Calculated properties

LDA gives Re3S5Se (P3m1, trigonal) (remark: doubtful: it relaxed to a cell whose proportions differ from the given one's by over 8%) a V/N of 16.7 A^3/atom.
LDA gives barium scandium hafnium oxide (Ba2ScHfO6) (Fm-3m, cubic) a V/N of 14.0 A^3/atom.
PBEsol gives β-tellurium trioxide (external pressure of 2 GPa) a V/N of 11.4 A^3/atom. As measured, TeO3 (R-3c) at ambient pressure has a volume of 11.35 Å³/atom (diffraction).
GFN1-xTB (tight binding) predicts that GeSi3 (P-4m2, tetragonal) (+0.8% uniaxial deformation along [100]) has a V/N of 22.6 A^3/atom.
LDA predicts that tin silicide (SnSi2) (I-4m2, tetragonal) (external pressure of 6 GPa) has a V/N of 22.6 A^3/atom.
PBEsol predicts that BaP2 (I41/amd) has a V/N of 23.9 A^3/atom.
SG4 gives cadmium mercury tin telluride (CdHg2SnTe4) (I-4, tetragonal) a V/N of 37.0 A^3/atom.
LDA predicts that Zr2PdNiZn2In2 (P-4m2) has a V/N of 16.3 A^3/atom.
vdW-DF3-opt1 gives BaPtTlSn2 intermetallic (Imm2, orthorhombic) a V/N of 27.3 A^3/atom.
HSE06+D3(BJ) gives InSbS3 (Cmc21, orthorhombic) (-1.2% uniaxial deformation along [010]) a V/N of 22.3 A^3/atom.
HSE06 gives PdAuIn2 intermetallic (P4/mmm, tetragonal) (external pressure of 15 GPa) a V/N of 16.8 A^3/atom.
PBEsol predicts that Pt4In7Sn (P-43m) has a V/N of 21.7 A^3/atom.